Calculated properties

BeZrN2 (Cm) by DFT (r2SCAN) -> cell volume per atom 11.0 Å3/atom
TaGaTe2 (P-6m2, #187) by DFT (r2SCAN) -> cell volume per atom 28.3 Å3/atom
NaSr4SnSe2S2 (P-42m) by DFT (r2SCAN) -> cell volume per atom 29.4 Å3/atom
Ti2BiO4 (C2/c, #15) by DFT (r2SCAN) -> cell volume per atom 16.2 Å3/atom
D03 W3Ta by DFT (r2SCAN) -> cell volume per atom 16.3 Å3/atom
CaBa2As4 (Fdd2, #43) by r2SCAN+rVV10 -> cell volume per atom 30.4 Å3/atom
AuGd15Ca8O32 (Cm, #8) by DFT (r2SCAN) -> cell volume per atom 16.5 Å3/atom
Sc3Cu2Ga (F-43m) by DFT (r2SCAN) -> cell volume per atom 17.6 Å3/atom
MoTa2Si (P42/nbc, #133) by DFT (r2SCAN) -> cell volume per atom 16.1 Å3/atom
Cr3Si-type Nb3Sb by DFT (r2SCAN) -> cell volume per atom 18.4 Å3/atom [lab value: volume 18.24 Å³/atom (diffraction)]
Ti8N5 (P-4m2) by DFT (r2SCAN) -> cell volume per atom 11.5 Å3/atom
Zr3Sc4RbN8 (R-3m, #166) by DFT (r2SCAN) -> cell volume per atom 12.7 Å3/atom
CaZr6C2 (P-3m1) by DFT (r2SCAN) -> cell volume per atom 20.6 Å3/atom
AlAuF8 (P-1, #2) by r2SCAN+rVV10 -> cell volume per atom 12.5 Å3/atom
ThAl2SrO6 (Cmcm, #63) by PBE0 -> cell volume per atom 10.7 Å3/atom
BeZn20S20 (P1, #1) by DFT (r2SCAN) -> cell volume per atom 19.6 Å3/atom